Computed values

r2SCAN+SOC gives Al2Ga3N4P (Imm2) a volume per atom of 12.5 Å3/atom.

MACE-MPA-0 (machine-learned potential) gives FeCo3Ga4 (P4/mmm, no. 123) a Voigt–Reuss–Hill shear modulus of 71.88 GPa, a Young's modulus (Voigt–Reuss–Hill average) of 187.3 GPa, a C11 of 229.6 GPa, a C12 of 133.7 GPa, a C13 of 129.9 GPa and a C33 of 188.2 GPa.

HSE06 gives Ti4Fe (I4/m, no. 87) a volume per atom of 15.3 Å3/atom.

LDA gives RbKTl2Cl4 (P2/m) a ΔH_f of -1.56 eV per atom.

mBEEF gives La2MgO2 (I4/mmm, no. 139) a ΔH_f of -2.49 eV per atom.

HSE06 gives Al2BNP2 (Cm, no. 8) a volume per atom of 13.8 Å3/atom.

PET-OMAD-S (machine-learned potential) gives 8H-zinc sulfide (P63mc, no. 186) (under 12 GPa pressure) a volume per atom of 17.1 Å3/atom. In experiments on ZnS (8-layer polytype, P63mc) at ambient pressure, the volume is 19.71 Å³/atom (diffraction).

r2SCAN+SOC predicts that TiAl4 (I4/m, no. 87) has a N(E) within ~0.2 eV of E_F of 0.611 states/eV per atom.

r2SCAN+D3(BJ) gives Li2MgCl4 (Cmmm) a mean high-frequency relative permittivity of 2.790 and a n_avg (long-wavelength limit, mean over directions) of 1.670.

HSE06 gives MgBi2HfO6 (R3) an a of 5.735 angstrom, a lattice parameter c of 14.45 angstrom, a crystal density of 8.675 g/cm^3, an avg. NN distance r_NN of 2.078 angstrom, a d_min(O–first shell) of 2.021 angstrom and a first-shell O bond distance (max.) of 2.626 angstrom.

HSE06+BSE gives B-tantalum pentoxide (biaxial ε_∥ = -0.5%, (001) plane) (remark: doubtful: the reference from which the result counts may be unsound) a lowest direct exciton binding energy of 0.526 eV.

EAM (force field) predicts that Pt7Ni (Fm-3m, no. 225) (remark: without LO-TO splitting) has a highest phonon wavenumber at q = 0 (without LO–TO splitting) of 189 cm^-1.

EAM (force field) gives Ti8Mo2NiPt (I4/mmm, no. 139) (biaxial ε_∥ = -1.5%, (100) plane) (remark: without LO-TO splitting) a highest phonon wavenumber at q = 0 (without LO–TO splitting) of 310 cm^-1.

HSE06 gives In3Al2P2As3 (R3m, no. 160) (biaxial ε_∥ = +1%, (0001) plane) a calculated minimum vertical band gap of 1.206 eV, a strain energy per atom of 2.269 meV per atom and a mean biaxial stress (tension positive) of 1.429 GPa.

PBEsol gives MnFePtAl (F-43m, no. 216) a magnetization M of 1.01 Bohr magnetons per atom.

r2SCAN predicts that Pb4SnSe5 (C2/m) has a ΔH_f of -0.63 eV per atom.

PET-OMAD-S (machine-learned potential) predicts that HZO (P21/m, no. 11) has a volume per atom of 11.5 Å3/atom.

PBEsol predicts that RhCo4 (R-3m, no. 166) has a transverse sound velocity v_t of the polycrystalline aggregate of 3.444 km s⁻¹ and a Debye temperature Θ_D from the average sound velocity of 510.1 K.

HSE12 gives BaCaO2 (P4/mmm, no. 123) a calculated minimum vertical band gap of 3.977 eV.

r2SCAN predicts that Hf2PbC (P63/mmc) (-0.75% biaxial strain in the (0001) plane) has an ε_⊥ (normal to the (0001) plane) of 0.462 %.

r2SCAN gives rubidium hydrosulfide (Cmcm, no. 63) (+2% biaxial strain in (001), no Poisson relaxation) (remark: without LO-TO splitting) a highest phonon wavenumber at q = 0 (without LO–TO splitting) of 2641 cm^-1.

HSE06 predicts that IrIn6 (P4/mmm) (+1.5% biaxial strain in the (110) plane) has a strain energy per atom of 2.625 meV per atom and a mean biaxial stress (tension positive) of 0.942 GPa.

r2SCAN predicts that cotunnite-type calcium hydride (remark: without LO-TO splitting) has a highest phonon wavenumber at q = 0 (without LO–TO splitting) of 1170 cm^-1.

PET-MAD-S 1.6 (machine-learned potential) predicts that AgHg2BSe3S (Pmn21, no. 31) has a ΔH_f of -0.23 eV per atom.

r2SCAN gives Sn6S2Se3Te (P2/m, no. 10) a ΔH_f of -0.37 eV per atom.

rMS-RPBEl gives GeCu2O4 (Fddd, no. 70) a calculated minimum vertical band gap of 1.415 eV.

MACE-MPA-0 (machine-learned potential) gives HfAu (P4/nmm, no. 129) (at the lattice parameters of TaAu) a lowest q = 0 optical phonon frequency ν_opt (minus sign if imaginary) of 61.40 cm^-1.

r2SCAN gives Ca2SSe (R-3m, no. 166) (biaxial ε_∥ = -1.5%, (0001) plane) an ε_⊥ (normal to the (0001) plane) of 1.042 %.

HSE06 predicts that TiSi2C3 (Pmm2) has a calculated bandgap energy of 2.06 eV.

HSE06 predicts that Ba5Sb2OSe (P4/mmm, no. 123) has an a of 5.169 angstrom, a lattice parameter c of 12.51 angstrom, a crystal density of 5.091 g/cm^3 and an avg. NN distance r_NN of 3.123 angstrom.

HSE06+D3 gives TaO2H (R3m) a crystal density of 9.011 g/cm^3, an avg. NN distance r_NN of 1.931 angstrom, an a of 3.028 angstrom, a lattice parameter c of 14.89 angstrom and a mean bond length between the O site and its 6 nearest neighbours of 2.115 angstrom.

BEEF-vdW gives GeF2 (P212121) (remark: doubtful: it relaxed to a cell whose proportions differ from the given one's by over 8%) a volume per atom of 18.8 Å3/atom. Experiment gives it a volume of 16.73 Å³/atom (diffraction).